Compound	Space group	Case	Theory	Remark	Result	experiment
ThCdF₆	No. 225	-	r2SCAN+D3(BJ)	-	mean electronic relative permittivity 1.973; long-wavelength refractive index (mean over directions) 1.405; birefringence (extraordinary less ordinary index) 0.000	-
Zn₃Mg₃GeO₈	No. 12	-	HSE06	doubtful: it includes the strain energy of another functional's geometry	energy of mixing from Mg6GeO8 and Zn6GeO8 in the Fm-3m structure -2.332 meV/atom	-
In₂SbAsS₆	No. 31	-	B3LYP	-	calculated smallest direct gap 2.467 eV	-
Ir₂CaSiGe	No. 107	+2% biaxial strain in the (100) plane	HSE06	-	lowest optical phonon at the zone centre (negative if imaginary) 121.8 cm⁻¹	-
NiBa	No. 194	-	r²SCAN	without LO-TO splitting	highest zone-center phonon 264 cm⁻¹	-
AlInGa2As3Sb	Amm2	-	PBEsol	-	bulk modulus 60 GPa	-
SnHfMg₄O₈	No. 216	-	PET-OMat-S (machine-learned potential)	-	volume 12 Å³ per atom	-
AuAg₂	No. 63	-	PBEsol	-	electron-phonon coupling constant λ 0.166; electrons' mean free path at 300 K 33.98 nm	-
Cs₄TeSeS₄	No. 8	-	HSE06	-	calculated smallest direct gap 2.151 eV	-
Al₂AsSb	No. 115	-	PET-OMAD-S (machine-learned potential)	-	elastic constant C44 42.55 GPa; Poisson's ratio (Hill average) 0.263; Vickers hardness (empirical estimate) 4.922 GPa; longitudinal speed of sound in a polycrystal 5.020 km/s; transverse speed of sound in a polycrystal 2.849 km/s; elastic Debye temperature 318.7 K	-
Zn₄Mg₄S₅Se₃	No. 156	-	r²SCAN	-	hole mass (harmonic mean over directions) 0.504 m_e	-
Ag₃Co₂Ti₃	No. 189	on the lattice of Ti3Co2Cu3	PET-OMat-S (machine-learned potential)	without LO-TO splitting	highest zone-center phonon 288 cm⁻¹	-
SnWTiHf	No. 99	-	PET-OMat-S (machine-learned potential)	without LO-TO splitting	highest zone-center phonon 258 cm⁻¹	-
CrPbF₆	No. 166	-	r²SCAN	-	magnetic moment 0.2 μB per atom	-
RhSi₂	No. 225	-	LDA	-	density of states within about 0.2 eV of the Fermi level 0.318 states/eV per atom; mean Fermi velocity 8.465 10⁵ m/s	-
scheelite-type ScVO4	I41/a	+0.75% biaxial strain in the (001) plane	r2SCAN+D3(BJ)	-	volume 10 Å³ per atom	unstrained ScVO4 (I41/amd): volume 11.72 Å³/atom (diffraction)
CrAu₂O₂	No. 164	-1% biaxial strain in the (0001) plane	CHGNet 0.3.0 (machine-learned potential)	without LO-TO splitting	highest zone-center phonon 442 cm⁻¹	-
TeO₂ (tellurium dioxide)	No. 19	-	DD-RSH-CAM	-	calculated band gap 4.9 eV	TeO2 (P41212): optical gap 3.69 eV (from a Tauc plot for an indirect gap, at room temperature, by diffuse reflectance, on a powder)
GaNiMg	No. 107	-	HISS	-	density of states within about 0.2 eV of the Fermi level 0.252 states/eV per atom; mean Fermi velocity 9.162 10⁵ m/s; shear modulus (Hill average) 55.73 GPa; Young's modulus (Hill average) 137.2 GPa; elastic constant C11 146.3 GPa; elastic constant C12 73.92 GPa	-
Ca₄AsSbO	No. 107	-	vdW-DF	-	formation energy -1.9 eV per atom	-
Sn₂GeSi₅	No. 111	+1.5% uniaxial strain along [110]	PET-MAD-S 1.6 (machine-learned potential)	-	volume 24 Å³ per atom	-
NbAs₂ (niobium diarsenide)	No. 12	+1.5% biaxial strain in the (001) plane, other dimensions held	r²SCAN	-	lowest optical phonon at the zone centre (negative if imaginary) 130.4 cm⁻¹	-
Mg2Si	P63/mmc	-	TM	-	formation energy 0.1 eV per atom	Mg2Si (cubic, Fm-3m): formation enthalpy -63.59 kJ/mol, or -0.2197 eV/atom
RuCaO₄	No. 88	-	HSE06	-	lattice constant a 5.205 Å; lattice constant c 11.58 Å; density 4.344 g/cm³; mean distance to the nearest neighbour 1.876 Å	-
AuBa₂P	No. 160	-	MACE-MPA-0 (machine-learned potential)	-	lowest optical phonon at the zone centre (negative if imaginary) 45.19 cm⁻¹	-
GaIrCaBa	No. 160	-	PET-OMAD-S (machine-learned potential)	-	formation energy -0.4 eV per atom	-
Be₂Si₂PAs₃	No. 5	-	HSE12s	-	calculated smallest direct gap 1.652 eV	-
PbAgF₆	No. 2	on the lattice of AgSnF6	MACE-MPA-0 (machine-learned potential)	-	lowest optical phonon at the zone centre (negative if imaginary) 86.44 cm⁻¹	-
InNbO4	P2/c	-	HSE06	-	lattice constant a 4.843 Å; lattice constant b 5.791 Å; lattice constant c 5.140 Å; density 6.261 g/cm³; mean distance to the nearest neighbour 1.946 Å; β of the conventional cell 91.11 °	a = 4.836, b = 5.771, c = 5.144 Å (powder X-ray diffraction, on the paper's own axes)
Nb₂TaN₃	No. 8	-	r²SCAN	-	density of states within about 0.2 eV of the Fermi level 0.058 states/eV per atom	-
TaBiPbBaO₆	No. 8	-	r²SCAN	without LO-TO splitting	highest zone-center phonon 770 cm⁻¹	-
Mg₂YSbO₆	No. 146	-	r2SCAN+D3(BJ)	doubtful	hole mass (harmonic mean over directions) 3.818 m_e	-